DFT results

crystal, space group, case, functional, remark, result, experimental value
Ti₄HfSe₁₀, "P-3m1, trigonal", "antimony-on-titanium substitution (Sb_Ti) (site 2 of 2), substitution level 1/12", PET-OMat-S (machine-learned potential), doubtful: it includes the strain energy of another functional's geometry, substitution energy 3.19 eV, -
Cd2NF, R-3m, "(11-20) surface, 5.2 Å film", DFT (PBEsol), -, work function 4.70 eV, -
TaN(11-20), "P-6m2, hexagonal", 5.8 Å slab, DFT (PBE), -, work function 4.38 eV, "TaN (phase not stated): work function = 4.3 eV (film, approximate, gate metal)"
SnHfSi₂O₈, "P1, triclinic", -, DFT (PBE), -, volume 19.4 Å³/atom, -
Hf₂Ta₃C₅, "I4/mmm, tetragonal", "oxygen-on-carbon substitution (O_C) (next to 6 Ta), 20% O doping", r2SCAN meta-GGA, -, density of states within about 0.4 eV of the Fermi level 0.381 states/eV per atom, -
Zn₂SeTe(11-20), "P3m1, trigonal", 6.2 Å slab, PBE+D3, -, ionization energy 5.61 eV, -
ZnTe(110), "F-43m, cubic", 10.9 Å slab, DFT (PBE), -, electron affinity 3.58 eV, "ZnTe (zincblende, F-43m): electron affinity = 3.53 eV"
wurtzite GaP, "P6₃mc, hexagonal", -, MACE-MPA-0+D3(BJ) (machine-learned potential), -, volume 20.3 Å³/atom, GaP (F-43m): volume = 20.24 Å³/atom (diffraction)
PdSn, Pnma, "(001) surface, 12.6 Å film", r2SCAN meta-GGA, -, surface energy 1.08 J/m2, -
Ru₂TaTi(110), "P4/mmm, tetragonal", 6.5 Å slab, r2SCAN meta-GGA, -, work function 4.63 eV, -
BiPdHf, "I4mm, tetragonal", "neutral bismuth antisite on the palladium site (Bi_Pd), 27-atom host supercell", r2SCAN meta-GGA, -, density of states within about 0.4 eV of the Fermi level 0.519 states/eV per atom, -
SnSi₅C₆, "P3m1, trigonal", -, HSE06@PBE, -, computed widest gap near the Fermi level 1.770 eV; computed gap between filled and empty levels 1.770 eV, -
Cd₂SeTe(11-20), "P3m1, trigonal", 9.1 Å slab, HSE06@PBE, -, computed band gap 2.10 eV, -
HgAg₂Sr, "Cmcm, orthorhombic", -, PET-OMAD-S (machine-learned potential), -, volume 23.4 Å³/atom, -
AlGa₂P₃(100), "I-4m2, tetragonal", 3.9 Å slab, PBE+D3(BJ), -, electron affinity 3.73 eV, -
Li, Im-3m, -, r2SCAN meta-GGA, -, density of states within about 0.4 eV of the Fermi level 0.448 states/eV per atom, -
NiCoTiSi₆, "P3m1, trigonal", "neutral hydrogen interstitial (Hᵢ), 36-atom supercell, elemental reference states", r2SCAN meta-GGA, doubtful: it includes the strain energy of another functional's geometry, formation energy 0.46 eV, -
trigonal Te(0001), "P3₂21, trigonal", 13.9 Å slab, LAK, -, work function 4.52 eV, "Te (A8, P3121): work function = 4.76 eV (photoelectric)"
hexagonal-diamond Ge(11-20), -, 8.1 Å thick hydrogen-passivated film, SCAN, -, ionization energy 4.83 eV, -
Si₆Ge₅Sn, "P1, triclinic", "neutral silicon-site vacancy (V_Si) (site 4 of 6), 24-atom supercell, elemental reference states", r2SCAN meta-GGA, doubtful, formation energy 2.06 eV, -
In2Ga3P5, R3m, "(11-20) surface, 4.0 Å film", rSCAN, doubtful: it includes the strain energy of another functional's geometry, surface energy 0.60 J/m2, -
L1₁-ordered CuPt, -, -, DFT (PBEsol), -, lattice constant a 2.704 Å; lattice constant c 12.71 Å, "a = 2.7, c = 12.9 Å (L1_1 (rhombohedral, ordered))"
HfTiSi4, F222, "(110) surface, 8.4 Å film", optB88-vdW, -, work function 3.97 eV, -
Sn₂TaHfS₈, "P2/m, monoclinic", -, PBE+D3(BJ), -, lattice constant a 5.731 Å; lattice constant b 3.558 Å; lattice constant c 12.85 Å; density 5.406 g/cm³; mean distance to the nearest neighbour 2.511 Å; β of the conventional cell 90.17 °, -
RuPtGeSi, P21, "(100) surface, 9.6 Å film", LAK, -, work function 4.48 eV, -
InSe, Pnnm, "(010) surface, 5.5 Å film", PBE+D3(BJ), doubtful: it includes the strain energy of another functional's geometry, surface energy 0.52 J/m2, -
RuCoCuAl3, Amm2, "(010) surface, 4.1 Å film", DFT (PBEsol), doubtful, largest spin moment on one atom 0.361 μB, -
NbTaC₂(110), "P4/mmm, tetragonal", 8.9 Å slab, r²SCAN+rVV10, doubtful: it includes the strain energy of another functional's geometry, surface energy 1.85 J/m2, -
MnSb(11-20), "P6₃/mmc, hexagonal", 6.0 Å slab, DFT (PBE), -, computed band gap 0.00 eV, -
WSSe, "R3m, rhombohedral", "freestanding sheet, 2L", HSE06 hybrid DFT, doubtful, ionization energy 6.06 eV, -
Ag₃PS₄(100), "Pmn2₁, orthorhombic", 7.5 Å slab, LAK, -, electron affinity 3.34 eV, -
zinc-blende CuCl, F-43m, "(110) surface, 7.5 Å film", r2SCAN meta-GGA, -, ionization energy 5.41 eV, -